At the HSE level, SrAg$_{2}$ (space group P6/mmm) shows an electronic density of states near the Fermi level (within about 0.2 eV) of 0.317 states/eV per atom and a mean Fermi speed of 8.979 10⁵ m/s. According to BEEF-vdW, U$_{3}$O$_{8}$ (triuranium octaoxide) (space group Cmmm) (started as C222) (remark: doubtful: it includes the strain energy of another functional's geometry) has a ΔE relative to Cmmm of 0.03 meV per atom. At the PBEsol+DMFT level, PbNiC$_{2}$O$_{6}$ (space group R$\bar{3}$m) (at 5 GPa) shows a maximum PM-phase persistent d-shell moment of 1.852 Bohr magnetons and an instantaneous d-shell moment (maximum over sites) of 1.891 Bohr magnetons. At the HSE12s level, MgV$_{2}$O$_{4}$ (space group Cmcm) (spins alternating (010) planes) (remark: doubtful) shows a computed smallest valence-to-conduction band gap at the same k-point of 3.271 eV. According to HSE, Pb$_{6}$S$_{2}$SeTe$_{3}$ (space group Pmmm) (-0.75% biaxial strain in the (001) plane) has a computed smallest valence-to-conduction band gap at the same k-point of 0.380 eV, an energy relative to the unstrained structure of 1.048 meV per atom and an average in-plane stress (tensile positive) of -0.719 GPa. According to PET-OMat-S (machine-learned potential), Mo$_{3}$AlC$_{2}$ MAX phase (on the lattice of Mo3GaC2) has a Hill shear modulus of 109.2 GPa, a Hill-averaged Young's modulus of 278.3 GPa, an elastic stiffness coefficient c$_{11}$ of 325.5 GPa, an elastic stiffness coefficient c$_{12}$ of 107.5 GPa, an elastic stiffness coefficient c$_{13}$ of 163.8 GPa and an elastic stiffness coefficient c$_{33}$ of 342.6 GPa. According to PET-MAD-S 1.6 (machine-learned potential), Nb4GaC2 (space group R-3m) (+2% uniaxial strain along [11-20], other dimensions held) has an energy relative to the unstrained structure of 5.431 meV per atom and a uniaxial normal stress (compression negative) of 5.975 GPa. At the rSCAN level, Rb$_{2}$SI$_{4}$ (space group I4/mmm) shows a ΔH$_{f}$ of -1.02 eV per atom. In the lab, unstrained Sr2SnO4 (Cmce) shows an optical gap of 4.6 eV (roughly, at an unstated temperature, by optical absorption). According to LC-ωPBE, Sr$_{2}$SnO$_{4}$ (strontium orthostannate) (space group P4$_{2}$/ncm) (+3.6% biaxial strain in the (001) plane) has a computed band gap of 9.64 eV. At the GGA-PBEsol level, Y$_{2}$TaNbPb$_{2}$ (space group P$\bar{4}$m2) shows an electronic density of states near the Fermi level (within about 0.2 eV) of 0.982 states/eV per atom, an elastic stiffness coefficient c$_{11}$ of 105.9 GPa, an elastic stiffness coefficient c$_{12}$ of 118.2 GPa, an elastic stiffness coefficient c$_{13}$ of 64.24 GPa, an elastic stiffness coefficient c$_{33}$ of 174.9 GPa and an elastic stiffness coefficient c$_{44}$ of 44.56 GPa. According to HSE, orthorhombic potassium aluminate (+1.6% biaxial strain in the (001) plane, other dimensions held) has a computed smallest valence-to-conduction band gap at the same k-point of 5.607 eV. At the r²SCAN level, Hf$_{6}$CuTeSe (space group P$\bar{6}$) shows a ΔH$_{f}$ of -0.49 eV per atom. According to PET-OMat-S (machine-learned potential), Mg$_{2}$GdAu (space group I4/mmm) has a volume per atom of 21.1 A^3/atom. At the PBEsol+DMFT level, NaCrO$_{2}$ (sodium chromite) (space group C2/m) shows a maximum PM-phase persistent d-shell moment of 2.908 Bohr magnetons and an instantaneous d-shell moment (maximum over sites) of 3.051 Bohr magnetons. At the LAK level, CaH$_{2}$ (calcium hydride) (space group Fm$\bar{3}$m) (+1% biaxial strain in the (001) plane, other dimensions held) shows a computed smallest valence-to-conduction band gap at the same k-point of 3.700 eV. At the r²SCAN level, Au3InSb2 (space group Cmcm) shows a maximum distance from In to its first-shell neighbors of 2.887 Å. At the SevenNet-l3i5 (machine-learned potential) level, Sr$_{2}$GeS$_{3}$ (space group C2/c) shows a ΔH$_{f}$ of -1.46 eV per atom. At the r2SCAN+rVV10 level, C$_{14}$H$_{24}$N$_{2}$NiO$_{15}$P$_{4}$ (space group C2/c) shows a minimum optical phonon frequency ω$_{min}$ at the Γ point (imaginary modes negative) of 47.08 cm-1. Measurements on PtTe2 (P-3m1) find a volume of 24.43 Å³/atom (diffraction). At the r2SCAN+D3(BJ) level, PtTe$_{2}$ (platinum ditelluride) (space group Pa$\bar{3}$) shows a volume per atom of 24.1 A^3/atom. According to PET-MAD-S 1.6 (machine-learned potential), LiCuZnHfS4 (space group P222) (-1% uniaxial strain along [010]) has an energy relative to the unstrained structure of 0.210 meV per atom and a uniaxial normal stress (compression negative) of -0.332 GPa. According to PET-OMat-S (machine-learned potential), PbPdBN (space group P4/nmm) has a volume per atom of 15.3 A^3/atom. According to MS-B86bl, MgScAl$_{6}$ (space group P4/mmm) (-1% biaxial strain in the (001) plane) has an electronic density of states near the Fermi level (within about 0.2 eV) of 0.375 states/eV per atom, an energy relative to the unstrained structure of 1.990 meV per atom and an average in-plane stress (tensile positive) of -1.837 GPa. At the PET-OMat-S (machine-learned potential) level, Mo2RhCu5 (space group Amm2) shows a bulk modulus B of 175 GPa. At the HSE level, CO2 phase III (space group Cmce) (at 6 GPa) shows a computed band gap of 8.24 eV.